Simulation summary

KAg₃TiSe₄ (P-43m) / the study of doping limits (r²SCAN+rVV10, against HSE06's band edges) / E_CBM − E_pin for n-type doping: 1.12 eV
CsLaCdS₃ (Cmcm), (011) surface / DFT-r2SCAN / γ_surf: 0.40 J m⁻²
Nb₃SiC (Cmcm), S in an interstitial position (Sᵢ) / DFT-r2SCAN (remark: with one C atom pushed out of its site) / V(host + one S atom) − V(host): 18.3 Å³
bilayer Ruddlesden-Popper Sr₃Mo₂O₇, (101) surface / DFT-r2SCAN / work function Φ: 1.63 eV
NiV2O6 (C2/c) / r²SCAN+U+rVV10 / net magnetization: 0.22 μB/atom
CaGeO₃ (P2₁/c) / DFT-r2SCAN / V/N: 13.5 A^3/atom [measured: CaGeO3 (Pnma): volume = 10.32 Å³/atom (diffraction)]
Zn16Ge8Si7CN32 (P1) / r²SCANh / net magnetization: 0.00 μB/atom
HfZr₅N₅ (C2/m), dilute Pd solute / DFT-r2SCAN / palladium heat of solution: 2.32 eV / enthalpy of solution of Pd at saturation: 3.67 eV / ΔV per Pd atom: 1.5 Å³
Nb₁₂InSn₃ (Pmmm), (100) surface / DFT-r2SCAN / γ_surf: 2.04 J m⁻²
Ca₆Zn₂O (P2₁/c) / DFT-r2SCAN / ΔEf: -0.77 eV per atom
Cu₂MgGeTe₄ (I-42m) / r²SCAN+rVV10 / V/N: 28.0 A^3/atom
Ti₄C₂O (C2/m) / DFT-r2SCAN / D_calc: 4.85 g/cc / energy above the convex hull of competing phases: 87 meV/atom / E_coh per atom: 6.66 eV per atom / electronic DOS g(EF): 0.41 per eV per atom
Li2CaSiO4 (I-42m), (001) surface / DFT-r2SCAN / adsorption energy for H₂O bound to a cationic metal or metalloid centre: -1.38 eV / adsorption energy for NH₃ bound to a cationic metal or metalloid centre: -0.96 eV / adsorption energy difference (H₂O minus NH₃) at a metal or metalloid cation site: -0.42 eV
Hg₇Cd₈ReTe₈S₈ (P1) / r²SCAN+rVV10 / net magnetization: 0.00 μB/atom
CdAlSbTe (Pmn2₁) / the study of doping limits (r²SCAN+rVV10, against HSE06's band edges) / E_CBM − E_pin for n-type doping: 0.45 eV
TiNiSb (F-43m) / r²SCAN+rVV10 / shear elastic modulus: 68 GPa / Young's modulus: 176 GPa
CaLa₂GeO₆ (P2₁/c), (11-2) surface / DFT-r2SCAN / γ_surf: 0.98 J m⁻²
CrCoPt2 (P4/mmm), (212) surface / DFT-r2SCAN / γ_surf: 2.09 J m⁻²
Bi₂Ge₃O₉ (P6₃/m) / DFT-r2SCAN / shear elastic modulus: 35 GPa / Young's modulus: 85 GPa
Sr₂Zn₃Ge (Pmm2) / r²SCAN+rVV10 / computed Eg: 0.00 eV
SnGeO4 (I41md) / HSE06 with spin-orbit coupling where it matters, over all directions / electron effective mass: 0.25 m_0
ordered Ga₁.₇₅Al₀.₂₅O₃ (P-1) / DFT-HSE06 / ΔEf: -2.11 eV per atom
zincblende MgTe / DFT-HSE06 / computed minimum direct band gap: 3.32 eV / computed energy gap including spin-orbit interaction: 3.04 eV [measured: band gap = 3.5 eV (quoted in the Experimental column of Table 1), band gap = 3.4 eV (zincblende, direct, low temperature)]
Ga₂As₂Te₅ (P-3m1) / rev-vdW-DF2 / ΔEf: -0.09 eV per atom